formula & symmetry & system & method & remark & result & measured \\
\hline
cadmium zinc telluride CdZnTe$_{2}$ & No. 115 & - & revTPSS & - & hole effective mass m$_{h}$* harmonically averaged over directions 0.193 m_e & - \\
mercury manganese vanadium oxide HgMnV$_{3}$O$_{10}$ & No. 12 & - & PBE+U & - & maximum site-projected spin moment 3.030 μB & - \\
V2Mo2O11 & R-3m & - & MACE-MPA-0+D3(BJ) (machine-learned potential) & - & V/N 15.3 Å³ per atom & - \\
magnesium zinc oxide MgZnO$_{2}$ & No. 51 & ε$_{biax}$ = -1% in the (100) plane & PBE+D3(BJ) & without LO-TO splitting & highest phonon wavenumber at q = 0 (without LO–TO splitting) 575 cm^-1 & - \\
Ag$_{5}$NiSn$_{2}$ intermetallic & No. 25 & uniaxial strain ε = +1.6% along [001] & LDA & - & density of states N(E) averaged over approximately E$_{F}$ ± 0.2 eV 0.329 states/eV per atom; energy difference ΔE with respect to the unstrained lattice 1.277 meV per atom; uniaxial normal stress (compression negative) 1.353 GPa & - \\
oldhamite (CaS) & - & - & LDA & - & theoretical energy gap 2.16 eV & band gap = 4.4 eV (indirect) \\
sodium lanthanum zirconium oxide NaLaZr$_{2}$O$_{6}$ & No. 123 & - & MACE-MPA-0 (machine-learned potential) & - & V/N 14.4 Å³ per atom & - \\
calcium magnesium fluoride CaMgF$_{4}$ & No. 36 & pressure: 16 GPa & HSE06@PBE & - & theoretical lowest direct bandgap 9.653 eV & - \\
InPNi$_{2}$O$_{6}$ & No. 146 & - & PBEsol & - & magnetization M 0.00 μB per atom & - \\
barium strontium titanium oxide BaSrTi$_{2}$O$_{6}$ & No. 99 & - & GW (G₀W₀@PBE) & - & theoretical energy gap 3.36 eV & Ba0.5Sr0.5TiO3 (alloy, Pm-3m): optical gap = 3.05 eV (film, spin-coated at 5500 rpm on Si(100), annealed 850 C, reflectance Tauc plot) \\
Pb2ZrTaO6 & P4/mmm & - & PBEsol & - & V/N 13.7 Å³ per atom & - \\
Sn$_{5}$C$_{4}$Ge & No. 160 & ε$_{biax}$ = -1.5% in the (0001) plane & LDA & - & theoretical energy gap 0.00 eV & - \\
InAl$_{5}$Te$_{3}$Se$_{3}$ & - & ultrathin sheet, both in-plane lattice constants changed by +1% & r²SCAN & - & conduction-band effective mass 0.31 m_e & - \\
sodium potassium niobium oxide NaKNb$_{2}$O$_{6}$ & No. 146 & - & SevenNet-l3i5 (machine-learned potential) & without LO-TO splitting & highest phonon wavenumber at q = 0 (without LO–TO splitting) 883 cm^-1 & - \\
Ge$_{7}$C & No. 156 & - & PBEsol & doubtful & density of states N(E) averaged over approximately E$_{F}$ ± 0.2 eV 0.107 states/eV per atom & - \\
BaPbNb2O6 & I4/mmm & - & r²SCAN & - & lattice parameter a 5.776 angstrom; c-axis lattice parameter 8.134 angstrom; mass per unit volume 7.664 g/cm^3; avg. NN distance r$_{NN}$ 2.207 angstrom & - \\
cubic perovskite TaAgO$_{3}$ & - & - & HSE06@PBE & - & theoretical lowest direct bandgap 4.153 eV & - \\
Mn$_{2}$GaAl$_{2}$Pb intermetallic & No. 99 & - & PW91 & - & density of states N(E) averaged over approximately E$_{F}$ ± 0.2 eV 0.456 states/eV per atom; DOS spin polarization near E$_{F}$ -16.05 %; maximum site-projected spin moment 2.488 μB & - \\
lithium tantalum niobium oxide Li$_{2}$TaNbO$_{6}$ & No. 146 & - & HSE06@PBE & - & theoretical energy gap 5.46 eV & - \\
Ga$_{3}$P$_{2}$As & No. 156 & - & GW (G₀W₀@PBE) & - & theoretical energy gap 1.81 eV & - \\
Ir$_{2}$RhAl$_{3}$ intermetallic & No. 123 & - & PET-OMat-S (machine-learned potential) & without LO-TO splitting & highest phonon wavenumber at q = 0 (without LO–TO splitting) 398 cm^-1 & - \\
sodium lanthanum tantalum oxide NaLaTa$_{2}$O$_{6}$ & No. 123 & ε$_{biax}$ = +1% in the (110) plane & PBEsol & - & density of states N(E) averaged over approximately E$_{F}$ ± 0.2 eV 0.279 states/eV per atom; energy difference ΔE with respect to the unstrained lattice 2.337 meV per atom; direction-averaged in-plane stress σ$_{ip}$ (positive for tension) 3.043 GPa & - \\
nickel antimonide Ni$_{3}$Sb & No. 194 & - & PBEsol & - & V/N 12.4 Å³ per atom & Ni3Sb (Pmmn): volume = 13.02 Å³/atom (diffraction) \\
lead hafnium zirconium oxide Pb$_{3}$HfZr$_{2}$O$_{9}$ & No. 65 & - & r²SCAN & doubtful & hole effective mass m$_{h}$* harmonically averaged over directions 0.526 m_e & - \\